Formula & Space group & Case & experimental value & Functional & Remark & Result \\
\hline
rhombohedral AgCl$_3$Mg & R$\bar{3}$, #148 & - & - & DD-RSH-CAM & - & calculated direct gap E$_g$,dir 6.508 eV \\
monoclinic Ba$_2$O$_6$PbSn & C2/m, #12 & -1% uniaxial strain along [100] & - & DD-r2SCANH & - & calculated direct gap E$_g$,dir 2.032 eV \\
GaAlS2Se & Cm & -1.2% uniaxial strain along [010] & - & LDA & - & calculated direct gap E$_g$,dir 1.752 eV \\
monoclinic I$_2$Se$_2$Zr & C2/m, #12 & - & - & HSE06+D3(BJ) & - & calculated direct gap E$_g$,dir 1.808 eV; hole effective mass (harmonic mean over directions) 0.988 m₀; G$_H$ 14.44 GPa; polycrystalline Young's modulus (Hill) 35.94 GPa; Poisson's ratio (Voigt–Reuss–Hill average) 0.245 \\
BaIn2P2 & P63/mmc & - & - & DD-RSH-CAM+SOC & - & calculated direct gap E$_g$,dir 0.636 eV \\
cubic Cs$_2$LiAlCl$_6$ & Fm-3m & at p = 1 GPa & - & GW (G0W0@HSE06) & - & calculated direct gap E$_g$,dir 7.104 eV \\
rhombohedral Ba$_2$LaS$_6$Ta & R$\bar{3}$, #148 & - & - & evGW@r2SCAN & - & calculated direct gap E$_g$,dir 2.527 eV \\
1T-stannic sulfide & - & at 4.5 GPa & SnS2 (P-3m1) at ambient pressure: smallest direct gap = 2.88 eV (optical measurement) & N12-SX & - & calculated direct gap E$_g$,dir 2.964 eV \\
La5AuS8 & I-4 & - & - & vdW-DF-cx & - & calculated direct gap E$_g$,dir 1.519 eV \\
CsRb2Au3 & P4/mmm & - & - & HSE06 & - & calculated direct gap E$_g$,dir 1.756 eV \\
half-Heusler FeSbTa & - & - & - & HSE06 & - & calculated direct gap E$_g$,dir 2.425 eV \\
rhombohedral Cd$_3$HgSe$_7$Zn$_3$ & R3m, #160 & - & - & LDA & doubtful: the gap is so narrow that the bands may be crossed or inverted & calculated direct gap E$_g$,dir 0.031 eV \\
InAlPAs & R3m & at 1 GPa & - & TPSSh & - & calculated direct gap E$_g$,dir 2.043 eV \\
AlSiCN & P3m1 & at 2 GPa & - & evGW0@r2SCAN & - & calculated direct gap E$_g$,dir 6.112 eV \\
InGaZnO4 & R3m & -2% biaxial strain in the (0001) plane & unstrained InGaZnO4 (R-3m): band gap = 3.27 eV (powder, optical gap) & AM05 & - & calculated direct gap E$_g$,dir 1.271 eV \\
trigonal Cl$_6$CsSrTl & P312, #149 & - & - & GW (G0W0@HSE06) & - & calculated direct gap E$_g$,dir 5.547 eV \\
tetragonal Cl$_2$Na & I4/mmm, #139 & - & - & PBEsol & - & calculated direct gap E$_g$,dir 2.651 eV \\
monoclinic BrFGe & C2/m, #12 & - & - & HSE06 & - & calculated direct gap E$_g$,dir 3.732 eV \\
orthorhombic PtS$_4$Sn & Imma, #74 & on the lattice of SnPtSe4 & - & HSE12 & - & calculated direct gap E$_g$,dir 2.301 eV \\
1T-hafnium(IV) sulfide & P$\bar{3}$m1, #164 & +0.75% biaxial strain in the (0001) plane & - & HSE06+D3(BJ) & - & calculated direct gap E$_g$,dir 2.810 eV \\
tetragonal AgInMn$_2$Te$_4$ & I$\bar{4}$2m, #121 & -0.75% biaxial strain in the (001) plane & - & PBEsol+U & - & calculated direct gap E$_g$,dir 1.155 eV \\
tetragonal CuNa$_5$O$_2$Te & P4/mmm, #123 & - & - & GW (G0W0@HSE06) & - & calculated direct gap E$_g$,dir 3.476 eV \\
AgCd2BO4 & I-42m & - & - & HSE12 & - & calculated direct gap E$_g$,dir 2.627 eV \\
monoclinic Pt$_3$S$_2$Se$_3$Te & Cm, #8 & -3% uniaxial strain along [010] & - & HSE12s & - & calculated direct gap E$_g$,dir 1.058 eV \\
monoclinic Ba$_2$CaS$_4$Sr & P2/m, #10 & - & - & sX-LDA & - & calculated direct gap E$_g$,dir 2.571 eV; hole effective mass (harmonic mean over directions) 0.571 m₀ \\
orthorhombic CsLi$_2$O$_4$RbZn$_2$ & C222, #21 & +2% uniaxial strain along [001] & - & HSE06 & - & calculated direct gap E$_g$,dir 4.051 eV \\
trigonal CdS$_3$TeZn$_3$ & P3m1, #156 & at 2 GPa & - & HSE06 & - & calculated direct gap E$_g$,dir 1.161 eV \\
ordered ScOBr$_{0.5}$I$_{0.5}$ & P4mm & - & - & LDA & - & calculated direct gap E$_g$,dir 2.604 eV \\
GeSb2S4 & R-3m & -3% biaxial strain in the (0001) plane, other dimensions held & - & HSE06 & - & calculated direct gap E$_g$,dir 0.591 eV \\
monoclinic Ag$_2$AuF$_6$Na$_3$ & C2/m, #12 & +0.8% biaxial strain in the (001) plane & - & HSE06 & - & calculated direct gap E$_g$,dir 3.482 eV \\
tetragonal digallium pentatelluride & I4/m, #87 & +2.4% uniaxial strain along [001], other dimensions held & Ga2Te5 (I4/m): smallest direct gap = 1.36 eV (film, optical absorption corrected for scattering) & DD-r2SCANH+SOC & - & calculated direct gap E$_g$,dir 1.645 eV \\
rhombohedral Al$_5$AsSb$_4$ & R3m, #160 & -0.8% biaxial strain in the (0001) plane & - & r2SCAN & - & calculated direct gap E$_g$,dir 0.838 eV \\